{"formula": "TaNbCo₄In₂ intermetallic", "sg": "P4/mmm", "xc": "r²SCAN", "site magnetic moment (max.) [μB]": 1.36, "saturation magnetic polarisation Js [T]": 0.00, "magnitude of the spin polarisation of the Fermi-level density of states [%]": 0.0, "energy gain of the FM state over the most stable alternative spin configuration [meV per magnetic atom]": -14}
{"formula": "RbEu(CO₃)₂", "sg": "R-3", "case": "U: 5, valence: 3", "xc": "r2SCAN+U, with Eu³⁺ and U = 5 eV", "top of the occupied 4f states (r2SCAN+U) [eV]": -4.1, "energy position of the first unoccupied 4f state from r²SCAN+U [eV]": 1.7}
{"formula": "Gd2BeB7", "sg": "Pmc21", "xc": "GGA-PBE", "K0 [GPa]": 146}
{"formula": "EuZr(BO₃)₂", "sg": "P2₁/m", "xc": "r²SCAN", "D_calc [g/cm3]": 5.28, "energy above the convex hull of competing phases [meV/atom]": 39, "energy of cohesion [eV/atom]": 6.83}
{"formula": "LiMnF₃ (lithium manganese fluoride)", "sg": "P6₃22", "xc": "r2SCAN+U", "total magnetic moment per atom [Bohr magnetons per atom]": 0.00}
{"formula": "FeSbSe", "sg": "P2₁/c", "xc": "r²SCAN", "G-modulus [GPa]": 94, "tensile modulus [GPa]": 222}
{"formula": "Li₂Rh₅Zn₂Ga intermetallic", "sg": "R-3m", "xc": "r²SCAN", "atomic volume [Å³ per atom]": 12.9}
{"formula": "Ni₂Mn₃O₈ (nickel manganese oxide)", "sg": "C2/m", "case": "transition: Curie", "xc": "r2SCAN+U fit to orders, mean field", "mean-field TC from exchange constants fitted to the energies of magnetic configurations [K]": 261}
{"formula": "AlSi₃C₄H", "sg": "P-3m1", "xc": "r²SCAN", "D_calc [g/cm3]": 2.83, "energy above the convex hull of competing phases [meV/atom]": 86, "energy of cohesion [eV/atom]": 5.79}
{"formula": "Li₂Pd(CO₃)₂", "sg": "P-1", "xc": "HSE", "calculated min. direct gap [eV]": 3.98, "D_calc [g/cm3]": 3.16, "energy above the convex hull of competing phases [meV/atom]": -4}
{"formula": "BaRhSi (barium rhodium silicide)", "sg": "P4/nmm", "xc": "optB86b-vdW", "atomic volume [Å³ per atom]": 27.1}
{"formula": "Zr₂MnN (zirconium manganese nitride)", "sg": "Cmcm", "xc": "the learned potential PET-OMATPES, at its own relaxed structure and not DFT's", "volume V after geometry optimisation with a machine-learned force field [Å³ per atom]": 16.05, "MLIP formation energy (MLIP-relaxed structures) [eV/atom]": -1.040, "ΔE_MLIP vs. competing phases (all phases MLIP-relaxed) [meV/atom]": 60}
{"formula": "Zn₃Ta₂O₈ (zinc tantalum oxide)", "sg": "C2/c", "xc": "r²SCAN", "atomic volume [Å³ per atom]": 12.2, "measured": "volume 12.26 Å³/atom (diffraction)"}
{"formula": "LuPtAu intermetallic", "sg": "F-43m", "xc": "GGA-PBE", "D_calc [g/cm3]": 13.77, "energy of cohesion [eV/atom]": 5.05, "Fermi-level density of states [per eV per atom]": 0.41}
{"formula": "FePdF₆ (iron palladium fluoride)", "sg": "C2/c", "xc": "r2SCAN+U", "max. AM spin splitting [eV]": 0.28, "mean altermagnetic spin-splitting energy ⟨ΔE⟩ [eV]": 0.095}
{"formula": "MnNbF₆ (manganese niobium fluoride)", "sg": "Fm-3m", "xc": "r2SCAN+U", "formation energy per atom [eV/atom]": -3.15}
{"formula": "TaI₂Cl₂", "sg": "Immm", "xc": "evGW0 from r2SCAN", "minimum direct band gap (evGW0) [eV]": 2.49}
{"formula": "TlAuSe (thallium gold selenide)", "sg": "Cmcm", "xc": "GGA-PBEsol", "calculated bandgap energy [eV]": 0.32}
{"formula": "Mn₃O(CN₂)₂", "sg": "P-3m1", "xc": "PBE+U", "static k value": 17.6}
{"formula": "CaIrP (calcium iridium phosphide)", "sg": "I4₁md", "xc": "r²SCAN", "K0 [GPa]": 123}
{"formula": "BaAg₂PbS₃ (barium silver lead sulfide)", "sg": "R3m", "xc": "HSE", "calculated min. direct gap [eV]": 1.79, "D_calc [g/cm3]": 6.20}
{"formula": "Li₂BaSiS₄", "sg": "I-42m", "xc": "r2SCAN+rVV10", "calculated bandgap energy [eV]": 3.05}
{"formula": "K₅Lu₆VO₁₃ (potassium lutetium vanadium oxide)", "sg": "P-6m2", "xc": "r2SCAN+U", "remark": "the magnetic order is undecided", "total magnetic moment per atom [Bohr magnetons per atom]": 0.08}
{"formula": "enargite-type copper selenophosphate", "xc": "r2SCAN+D3", "formation energy per atom [eV/atom]": -0.19}